We ran perturbation theory (r²SCAN) on monoclinic PbSc2Te4 (C2/m, monoclinic) and found that its ε∞ (AMSET input) is 11.7.

When cubic MgZn3Se4 (P-43m, cubic) is calculated with DD-r²SCANH with spin-orbit coupling, the DD-r²SCANH direct–fundamental gap difference Eg,dir − Eg is 0.00 eV.

When the (211) surface of YAg4Zn2 (I4/mmm) is calculated with r2SCAN, the WF is 3.96 eV.

When orthorhombic CuHg2AlTe4 (Pmn21, orthorhombic) is calculated with HSE06, the 300 K lattice thermal conductivity (LTC) along a from the Peierls–Boltzmann equation using HSE06 is 1.68 W/(m K), the lattice thermal conductivity κb at room temperature from HSE06 BTE calculations is 1.14 W/(m K), the lattice thermal conductivity along the c axis at room temperature (BTE, HSE06) is 1.47 W/(m K), the mean free path above which phonons carry half of the heat at room temperature (Boltzmann transport, HSE06) is 111.6 nm, the mean lattice contribution to the thermal conductivity at room temperature with all elements monoisotopic (Boltzmann equation, HSE06) is 1.44 W/(m K) and the HSE06-BTE ratio of four-phonon to total scattering for heat-conducting modes at room temperature is 20.7 %.

When SrLaNiRuO6 (Pc) is calculated with r2SCAN (remark: without scattering by spins), the lattice thermal conductivity along the a axis at room temperature from the Boltzmann transport equation with r2SCAN is 4.10 W/(m K), the lattice thermal conductivity along the b axis at room temperature (BTE, r2SCAN) is 3.61 W/(m K), the c-axis lattice thermal conductivity at room temperature from the Boltzmann transport equation with r2SCAN is 4.14 W/(m K), the r2SCAN-BTE orientationally averaged lattice thermal conductivity at room temperature in the isotopically pure limit is 3.97 W/(m K) and the phonon thermal conductivity κph in the direction where it is highest, from the Boltzmann equation with r2SCAN at room temperature is 4.17 W/(m K).

We ran perturbation theory (r²SCAN) on columbite-type MgV2O6 (Pbcn) and found that its ε∞ (AMSET input) is 5.6.

We ran r2SCAN on the (103) surface of monoclinic Rb4NaNb5O15 (Pm, monoclinic) (remark: perhaps lowered by a distortion) and found that its specific surface energy is 1.21 J m-2.

We ran r2SCAN on orthorhombic bismuth manganite (BiMnO3) (Pnma, orthorhombic) and found that its mass density is 8.73 g cm⁻³, its cohesive energy is 4.47 eV atom⁻¹ and its DOS at EF is 0.14 per eV per atom. When BiMnO3 (perovskite) is measured, the density is 8.43 g/cm³ (from unit-cell volume).

When HfZrS6 (Pm) is calculated with r²SCAN+D4, the calculated monolayer Eg,dir − Eg is 0.00 eV, the monolayer ionization potential is 6.27 eV, the vacuum-level shift from one side of a freestanding layer to the other is 0.09 eV, the calculated Eg(monolayer) − Eg(bulk) is 0.03 eV and the net magnetic moment per unit area of a freestanding monolayer is 0 μB per nm².

We ran r2SCAN on Ti8C3N2 (C2/m) and found that its E_form is -1.18 eV atom⁻¹.

When cubic Y3SnC (Pm-3m, cubic) is calculated with r2SCAN, the net spin moment is 0.00 μB per atom.

When trirutile-type magnesium tantalate is calculated with HSE06, the mean atomic volume is 11.4 Å³/atom. When it is measured, the volume is 11.38 Å³/atom (diffraction).

When CaFe2O4-type magnesium aluminate is calculated with r²SCAN, of the electrons alone, at long wavelengths, the birefringence is 0.011 and the n is 1.757. Measurements on MgAl2O4 (spinel, Fd-3m) find a refractive index of 1.719 (at 589 nm, artificial).

We ran r²SCAN+rVV10 on Sc2SnTe4 (R-3m) and found that its E_form is -1.04 eV atom⁻¹.

When the (31-1) surface of monoclinic Ta2V2C3 (C2/m, monoclinic) is calculated with r2SCAN, the specific surface energy is 2.09 J m-2.

We ran r²SCAN with the coupling to phonons on Zr8C3O2 (C2/m) and found that its electronic heat capacity coefficient γel (r2SCAN functional) is 24.29 mJ/(mol K²).